Computed values

[HSE06] Mg2SeS (space group P-4m2): theoretical smallest direct gap = 3.81 eV, density = 2.71 g/cm^3, formation energy ΔE_cp relative to the most competing phases = 22 meV atom⁻¹
[r²SCAN+rVV10] tetragonal AlCuHg₂Se₄(102) (space group I-4): semi-local DFT electron affinity (EA) = 5.16 eV, ionisation potential from a semi-local functional = 5.30 eV
[r²SCAN+rVV10] Ti7NbS24 (space group Cm): volume = 19 Å3/atom
[r2SCAN] Bi8In3Nb4MoO28 (space group P1): density = 7.67 g/cm^3, formation energy ΔE_cp relative to the most competing phases = 53 meV atom⁻¹, cohesion energy = 5.05 eV atom⁻¹
[r²SCAN+rVV10] rhombohedral AgIrS₂ (space group R-3m): incompressibility = 113 GPa
[rev-vdW-DF2] rhombohedral AgK (space group R-3m): theoretical band-gap energy = 0.0 eV
[HSE06] α-tellurium dioxide: theoretical smallest direct gap = 4.29 eV, bandgap calculated with spin–orbit coupling (SOC) = 4.11 eV; vs experiment: smallest direct gap = 3.79 eV (alpha-TeO2 (paratellurite), powder, diffuse reflectance spectroscopy), optical gap = 3.69 eV (from a Tauc plot for an indirect gap, at room temperature, by diffuse reflectance, on a powder)
[r²SCAN+rVV10] monoclinic Sb₃Te₆Y(10-1) (space group P2₁/m): ionization energy = 4.3 eV
[r²SCAN+rVV10] tetragonal Pd₈Si (space group I4/mmm): enthalpy of formation = -0.2 eV atom⁻¹
[r2SCAN] Zr4RhCu (space group P4/mmm), (001) surface, slab: large: r²SCAN adsorption energy of H = -0.741 eV
[r2SCAN] hexagonal NZnZr₂ (space group P6₃/mmc): enthalpy of formation = -1.1 eV atom⁻¹
[r2SCAN] Ni47Ge16As (space group I4/mmm): shear modulus G = 91 GPa, Young's modulus E = 238 GPa
[OFR2] L12 Co₃Ta: volume = 12 Å3/atom; vs experiment: volume = 12.36 Å³/atom (diffraction)
[r2SCAN] rhombohedral B₂O₆ScTm (space group R-3), neutral vacancy on the O sublattice, O-rich: defect formation energy = 6.9 eV
[r2SCAN] Mg2Rh3Ga (space group Cmmm), (100) surface: surface energy = 1.8 J/m^2
[r2SCAN] AgAuCl4 (space group C2/c): ion-clamped dielectric constant = 4.56
[RPBE] tetragonal B₄Ir₄Sr(100) (space group P4₂/n) (remark: on (100), nearest to Ir): dissociative adsorption barrier of gas-phase H₂ (RPBE) = 0.27 eV, RPBE energy of the H₂ dissociation transition state relative to the gas-phase molecule and clean surface = 0.27 eV
[r²SCANh] triclinic Mg₄N₄Zr (space group P-1): enthalpy of formation = -1.1 eV atom⁻¹
[the study of a defect in HSE06 (with r²SCAN's lattice and size correction)] ZnAl2GeN4 (space group I-42m), Ti on Al's site: E_C − E_D (HSE06) = 1.06 eV, HSE06 depth of the defect's deepest level from the nearer band edge = 1.06 eV
[a fit to the RPA's screening (on r²SCAN's bands)] monoclinic In₃S₅Tl (space group C2/m): screening wave vector = 1.23 Å⁻¹
[r2SCAN] monoclinic O₆₄TaV₁₅Zn₂₄ (space group Cm): net magnetization = 0.0 μB per atom
[r2SCAN] monoclinic Ga₃Sc₅ (space group C2/m): enthalpy of formation = -0.6 eV atom⁻¹; vs experiment: Ga3Sc5 (P63/mcm): formation enthalpy = -475 kJ/mol, or -0.616 eV per atom (give or take 0.021, by high-temperature direct synthesis calorimetry)
[HSE06] LaYSiO4(CN2) (space group P21/c): theoretical band-gap energy = 5.2 eV
[r²SCANh] monoclinic O₅SbV (space group C2/c): enthalpy of formation = -2.0 eV atom⁻¹